Simulation summary

At the PBEsol level, Bi3Sr4 [I-43d] (+1.2% uniaxial strain along [111]) shows a cell volume per atom of 36.3 Å³/atom. In experiments on unstrained Bi3Sr4 (I-43d), the volume is 36.81 Å³/atom (diffraction).
At the LDA level, B2 FeCo shows a cell volume per atom of 10.6 Å³/atom. Measurements on it find a volume of 11.66 Å³/atom (diffraction).
At the PBE level, Si2GeO6 [C222] (+2% biaxial strain in the (001) plane) shows a cell volume per atom of 15.1 Å³/atom.
According to PBE, ordered CuCoAs0.5Sb0.5 [P4mm] has a cell volume per atom of 14.6 Å³/atom.
According to PBE, Bi2Te [P-3m1] (+0.75% biaxial strain in the (0001) plane) has a cell volume per atom of 35.7 Å³/atom.
At the PBEsol level, CdZnGa4O8 [F-43m] shows a cell volume per atom of 11.0 Å³/atom.
At the PET-OMat-S (machine-learned potential) level, C14 Fe2Ti shows a cell volume per atom of 12.7 Å³/atom. When Fe2Ti (P63/mmc) is measured, the volume is 12.89 Å³/atom (diffraction).
According to PBEsol, ordered Ba0.5Sr0.5ZrO3 [Amm2] (+1.2% uniaxial strain along [001]) has a cell volume per atom of 14.5 Å³/atom.
At the vdW-DF2 level, InGa3N4 [P-43m] shows a cell volume per atom of 13.9 Å³/atom.
According to PBE, ordered Mg0.25Zn0.75F2 [Immm] has a cell volume per atom of 12.0 Å³/atom.
At the PBE level, anatase TiO2 [I41/amd] shows a cell volume per atom of 11.7 Å³/atom. Experiment gives it a volume of 12.01 Å³/atom (diffraction).
At the EAM (force field) level, ZrCu5 [F-43m] shows a cell volume per atom of 12.9 Å³/atom.
According to PET-MAD-S 1.6 (machine-learned potential), Al4Sr [I4/mmm] (-1.5% biaxial strain in the (110) plane) has a cell volume per atom of 21.8 Å³/atom.
At the r2SCAN level, silicon carbide [Pmma] shows a cell volume per atom of 10.6 Å³/atom. Experimentally, SiC (R3m) has a volume of 10.36 Å³/atom (diffraction).
At the r2SCAN level, zinc-blende Si0.5Ge0.5 shows a cell volume per atom of 21.5 Å³/atom.
According to PET-MAD-S 1.6+D3(BJ) (machine-learned potential), tetragonal BiOBr [P4/nmm] has a cell volume per atom of 20.8 Å³/atom. Experimentally, it has a volume of 20.64 Å³/atom (diffraction).
According to PBEsol, AlGe2TaO6 [Fm-3m] (at 4 GPa) has a cell volume per atom of 11.0 Å³/atom.
According to r2SCAN, ordered Hg0.5Zn0.5Al3 [P4/mmm] has a cell volume per atom of 16.7 Å³/atom.
According to PET-OMat-S (machine-learned potential), PtWZr2Si4 [Pm] has a cell volume per atom of 16.6 Å³/atom.
According to PBE, WTaO4 [Cmmm] has a cell volume per atom of 11.6 Å³/atom.
According to PET-MAD-S 1.6 (machine-learned potential), Ti4C3N [Pm-3m] has a cell volume per atom of 10.1 Å³/atom.
At the PBE level, hexagonal tungsten mononitride [P-6m2] (-3% biaxial strain in the (0001) plane) shows a cell volume per atom of 9.9 Å³/atom. In experiments on unstrained WN (P-6m2), the volume is 10.23 Å³/atom (diffraction).
According to optB88-vdW, MoTa5C6 [C2/m] has a cell volume per atom of 11.1 Å³/atom.
According to PBE, Nb4TiC2N3 [R-3m] (at 5 GPa) has a cell volume per atom of 10.6 Å³/atom.
According to r2SCAN, TaW2Mo [C2/m] (C2/m order with 67% unlike pairs) has a cell volume per atom of 16.3 Å³/atom.
According to PBE, HfFe6Ge6-type Sn6Mn6Lu has a cell volume per atom of 17.6 Å³/atom.
According to PET-OMat-S (machine-learned potential), La2RuBiO6 [R3] (at 2.5 GPa) has a cell volume per atom of 14.5 Å³/atom.
According to PBEsol, MgNaP [P63mc] (+0.75% biaxial strain in the (0001) plane) has a cell volume per atom of 24.9 Å³/atom.
According to PBE, GeSb2S4 [I-4m2] has a cell volume per atom of 23.5 Å³/atom.
According to PBE, ZrTiSi2 [Pmm2] has a cell volume per atom of 16.4 Å³/atom.
According to WC, ordered Hg0.25Zn0.75S0.5Se0.5 [Amm2] (+2% biaxial strain in the (010) plane) has a cell volume per atom of 23.4 Å³/atom.
According to r2SCAN, lead tetrafluorostannate [C2221] (+2% biaxial strain in the (010) plane) has a cell volume per atom of 18.2 Å³/atom.